We ran DFT-HSE06 on Sr5O2(AsO3)(AsO4) (P21) and found that its volume is 17.2 Å³ per atom. When D0a MoNi3 is calculated with DFT-r2SCAN, the volume is 11.5 Å³ per atom. Measurements on it find a volume of 11.90 Å³/atom (diffraction). When Ni3Sb (Cmcm) is calculated with DFT-r2SCAN, the volume is 13.3 Å³ per atom. Experimentally, Ni3Sb (Pmmn) has a volume of 13.02 Å³/atom (diffraction). When TaMo2Ga2B4 (Pmma) is calculated with DFT-r2SCAN, the volume is 10.8 Å³ per atom.